compound, space group, case, experiment, theory, remark, result
TiRu3Al2, P-3m1, -, -, PET-OMat-S (machine-learned potential), -, softest optical mode frequency at q = 0 (negative if unstable) 148.2 cm-1
ThCr2Si2-type LaPd2As2, -, "+2% biaxial strain in the (001) plane, other dimensions held", -, DFT-PBE, -, softest optical mode frequency at q = 0 (negative if unstable) 17.03 cm-1
rhombohedral arsenic triiodide, -, on the lattice of SbI3, "unstrained AsI3 (R-3): electronic permittivity 3.9 (along c); unstrained AsI3 (hexagonal, R-3): refractive index 2.59 (at 589 nm, in the basal plane, approximate)", PBE+D3(BJ), -, "softest optical mode frequency at q = 0 (negative if unstable) 35.03 cm-1; orientationally averaged electronic relative permittivity εr,∞ 7.141; mean long-wavelength refractive index 2.672; refractive index difference ne − no -0.471"
ZrPdS4, P2/m, -, -, vdW-DF-C09, -, softest optical mode frequency at q = 0 (negative if unstable) -97.10 cm-1
InScSTe2, -, "2D sheet, -1% biaxial strain in its plane", -, DFT-PBEsol, -, softest optical mode frequency at q = 0 (negative if unstable) 25.22 cm-1
AuPd4, R-3m, -, -, EAM (force field), -, softest optical mode frequency at q = 0 (negative if unstable) 42.03 cm-1
stumpflite (PtSb), -, +2% biaxial strain in the (11-20) plane, -, DFT-PBE, -, softest optical mode frequency at q = 0 (negative if unstable) 43.28 cm-1
MgScAlO4, R3m, +1.5% biaxial strain in the (0001) plane, "unstrained MgScAlO4 (R-3m): refractive index 1.7489 (at 1690 nm, along c, Mueller-matrix ellipsometry)", DFT-PBE, -, "softest optical mode frequency at q = 0 (negative if unstable) 140.3 cm-1; orientationally averaged electronic relative permittivity εr,∞ 3.678; mean long-wavelength refractive index 1.918; refractive index difference ne − no -0.121"
VTeF2, P4/mmm, -, -, WC, not the ground state, softest optical mode frequency at q = 0 (negative if unstable) 61.81 cm-1
Al4Se3S, P3m1, -, -, DFT (LDA), -, softest optical mode frequency at q = 0 (negative if unstable) 21.52 cm-1
InAlO3, P6_3/mmc, on the lattice of InGaO3, -, PET-MAD-S 1.6 (machine-learned potential), -, softest optical mode frequency at q = 0 (negative if unstable) 93.48 cm-1
Pt2NCl, P-4m2, +0.8% biaxial strain in the (001) plane, -, DFT-PBEsol, -, softest optical mode frequency at q = 0 (negative if unstable) 102.1 cm-1
CoAl2, I4/mmm, -, -, RPBE, -, softest optical mode frequency at q = 0 (negative if unstable) 231.4 cm-1
Hf5SiN8, F-43m, -, -, SevenNet-0+D3(BJ) (machine-learned potential), -, softest optical mode frequency at q = 0 (negative if unstable) 68.32 cm-1
CuPt-ordered InGaAs2, -, -, -, PBE+D3(BJ), -, softest optical mode frequency at q = 0 (negative if unstable) 45.71 cm-1
In3CuS3Te2, P-62m, -, -, PET-OMAD-S (machine-learned potential), -, softest optical mode frequency at q = 0 (negative if unstable) -76.40 cm-1
HgZnSSe, R3m, -3.6% uniaxial strain along [0001], -, DFT (LDA), -, softest optical mode frequency at q = 0 (negative if unstable) -26.96 cm-1
luzonite-type InGa3As4, -, -, -, r2SCAN+D4, -, softest optical mode frequency at q = 0 (negative if unstable) 65.56 cm-1
MgZrRuIn, P4mm, -, -, DFT-PBEsol, -, softest optical mode frequency at q = 0 (negative if unstable) 103.1 cm-1
HT-lithium cobalt oxide, -, -, -, PET-OMAD-S (machine-learned potential), -, softest optical mode frequency at q = 0 (negative if unstable) 246.3 cm-1
CdZnSe2, R3m, +1% biaxial strain in the (0001) plane, -, Stillinger-Weber (force field), -, softest optical mode frequency at q = 0 (negative if unstable) 72.73 cm-1
strontium cyanamide, R-3m, -, -, AM05, -, softest optical mode frequency at q = 0 (negative if unstable) -629.2 cm-1
hexagonal-diamond germanium, P6_3/mmc, -, -, DFT (r2SCAN), -, softest optical mode frequency at q = 0 (negative if unstable) 60.33 cm-1
AlGaCO, R3m, at 10 GPa, -, DFT-PBEsol, -, softest optical mode frequency at q = 0 (negative if unstable) 141.3 cm-1
Ni2PI, P-6m2, -, -, PET-OMat-S (machine-learned potential), -, softest optical mode frequency at q = 0 (negative if unstable) 45.80 cm-1
In4PAs3, Cmm2, -, -, GFN1-xTB (tight binding), -, softest optical mode frequency at q = 0 (negative if unstable) 19.46 cm-1
GeSnS4, -, sheet, -, PBE+D3(BJ), -, softest optical mode frequency at q = 0 (negative if unstable) 85.53 cm-1
Ge2Sn4S3Se3, P2/m, -, -, MACE-MPA-0 (machine-learned potential), -, softest optical mode frequency at q = 0 (negative if unstable) -100.6 cm-1
LiInO2, I41/amd, -, -, DFT-PBEsol, -, "softest optical mode frequency at q = 0 (negative if unstable) 125.9 cm-1; orientationally averaged electronic relative permittivity εr,∞ 4.411; mean long-wavelength refractive index 2.100; refractive index difference ne − no -0.011"
Na2HCl, R-3m, -2.4% biaxial strain in the (0001) plane, -, DFT-PBEsol, -, "softest optical mode frequency at q = 0 (negative if unstable) 137.0 cm-1; orientationally averaged electronic relative permittivity εr,∞ 2.881"
Ti3NbB4, Pm, -, -, MACE-MPA-0 (machine-learned potential), -, softest optical mode frequency at q = 0 (negative if unstable) 200.9 cm-1
GeSi3, R3m, at 0.5 GPa, -, PET-OMAD-S (machine-learned potential), -, softest optical mode frequency at q = 0 (negative if unstable) 83.40 cm-1